* wurtzite cadmium selenide, -1.5% strain applied along the [11-20] axis: r2SCAN meta-GGA volume per atom 28.8 Å^3/atom [experiment: unstrained CdSe (P63mc): volume 28.05 Å³/atom (diffraction)]
* Nb4Cu [Fmmm]: r2SCAN meta-GGA volume per atom 16.8 Å^3/atom